Computed values

PBEsol run on rhombohedral Cd₃ZnS₂Se₂ (#160), (112̄0) biaxial strain, ε = +3% finished: lattice constant a = 4.182 Å, lattice constant c = 42.10 Å, density = 5.030 g/cm³, mean distance to the nearest neighbour = 2.512 Å, shortest distance from Se to its first shell of neighbours = 2.622 Å, longest distance from Se to its first shell of neighbours = 2.667 Å
PBE run on hexagonal Ta₂NbN₃ (#189), (0001) biaxial strain, ε = -1.5% finished: lattice constant a = 5.037 Å, lattice constant c = 5.815 Å, density = 12.91 g/cm³, mean distance to the nearest neighbour = 2.217 Å, shortest distance from Ta to its first shell of neighbours = 2.214 Å, longest distance from Ta to its first shell of neighbours = 2.223 Å
PBE run on rhombohedral BAlSb₂ (#160), (0001) biaxial strain, ε = -1% finished: lattice constant a = 4.007 Å, lattice constant c = 20.50 Å, density = 4.916 g/cm³, mean distance to the nearest neighbour = 2.397 Å, shortest distance from Al to its first shell of neighbours = 2.575 Å, longest distance from Al to its first shell of neighbours = 2.695 Å
PBE run on hexagonal PtPdSi (#189) finished: lattice constant a = 6.461 Å, lattice constant c = 3.662 Å, density = 12.40 g/cm³, mean distance to the nearest neighbour = 2.458 Å, shortest distance from Pd to its first shell of neighbours = 2.543 Å, longest distance from Pd to its first shell of neighbours = 2.900 Å
r2SCAN run on ScBP2 (P-3m1) finished: lattice constant a = 3.295 Å, lattice constant c = 12.87 Å, density = 3.230 g/cm³, mean distance to the nearest neighbour = 2.255 Å, shortest distance from B to its first shell of neighbours = 1.998 Å, longest distance from B to its first shell of neighbours = 1.998 Å
r2SCAN+D3(BJ) run on hexagonal NbSSe (#186), at p = 1 GPa finished: lattice constant a = 3.381 Å, lattice constant c = 12.37 Å, density = 5.531 g/cm³, mean distance to the nearest neighbour = 2.506 Å
PBE+U run on hexagonal Ho₃GdIr₁₄C₆ (#191) finished: lattice constant a = 5.396 Å, lattice constant c = 13.64 Å
PBE+D3(BJ) run on SbVSe4 (P-6m2) finished: lattice constant a = 3.465 Å, lattice constant c = 12.85 Å, density = 6.072 g/cm³, mean distance to the nearest neighbour = 2.654 Å, shortest distance from Se to its first shell of neighbours = 2.531 Å, longest distance from Se to its first shell of neighbours = 2.776 Å
r2SCAN run on monoclinic AuAg₇InSn (#6), ε_[001] = +1.6%, uniaxial finished: lattice constant a = 5.085 Å, lattice constant b = 3.121 Å, lattice constant c = 12.05 Å, density = 10.36 g/cm³, mean distance to the nearest neighbour = 2.891 Å, shortest distance from In to its first shell of neighbours = 2.964 Å
PBE run on tetragonal ordered Cd₀.₂Zn₀.₈Se (#119), ε_[110] = +0.8%, uniaxial finished: lattice constant a = 4.122 Å, lattice constant c = 29.20 Å, density = 5.147 g/cm³, mean distance to the nearest neighbour = 2.510 Å, shortest distance from Cd to its first shell of neighbours = 2.660 Å, longest distance from Cd to its first shell of neighbours = 2.660 Å
PBE+D3(BJ) run on trigonal ordered WS₀.₅Se₁.₅ (#156), ε_[11̄00] = +1%, uniaxial finished: lattice constant a = 3.266 Å, lattice constant c = 12.59 Å, density = 9.138 g/cm³, mean distance to the nearest neighbour = 2.493 Å, shortest distance from W to its first shell of neighbours = 2.420 Å, longest distance from W to its first shell of neighbours = 2.543 Å
PBEsol run on rhombohedral Co₂Cu₃ (#166), (0001) biaxial strain, ε = +1.5% finished: lattice constant a = 2.507 Å, lattice constant c = 30.78 Å, density = 9.169 g/cm³, mean distance to the nearest neighbour = 2.504 Å, shortest distance from Cu to its first shell of neighbours = 2.504 Å, longest distance from Cu to its first shell of neighbours = 2.530 Å
PBE+D3(BJ) run on trigonal Ti₂VSnSe₈ (#164), (0001) biaxial strain, ε = -2.4% finished: lattice constant a = 3.481 Å, lattice constant c = 23.82 Å, density = 5.961 g/cm³, mean distance to the nearest neighbour = 2.559 Å, shortest distance from Se to its first shell of neighbours = 2.506 Å, longest distance from Se to its first shell of neighbours = 2.647 Å
PBE+D3(BJ) run on hexagonal ordered InSe₀.₇₅S₀.₂₅ (#187) finished: lattice constant a = 3.997 Å, lattice constant c = 32.97 Å, density = 5.304 g/cm³, mean distance to the nearest neighbour = 2.630 Å
PBE run on alpha-alane (aluminum hydride), at p = 3 GPa finished: lattice constant a = 4.307 Å, lattice constant c = 11.70 Å, density = 1.591 g/cm³, mean distance to the nearest neighbour = 1.710 Å, shortest distance from Al to its first shell of neighbours = 1.710 Å, longest distance from Al to its first shell of neighbours = 1.710 Å; vs expt.: AlH3 (R-3c) at ambient pressure: a = 4.449, c = 11.804 Å (powder); AlH3 (α, R-3c) at ambient pressure: density = 1.477 g/cm³
PBEsol run on tetragonal LiCuIn₂Te₄ (#82), (001) biaxial strain, ε = +3% finished: lattice constant a = 6.441 Å, lattice constant c = 12.15 Å, density = 5.338 g/cm³, mean distance to the nearest neighbour = 2.660 Å, shortest distance from Te to its first shell of neighbours = 2.580 Å, longest distance from Te to its first shell of neighbours = 2.835 Å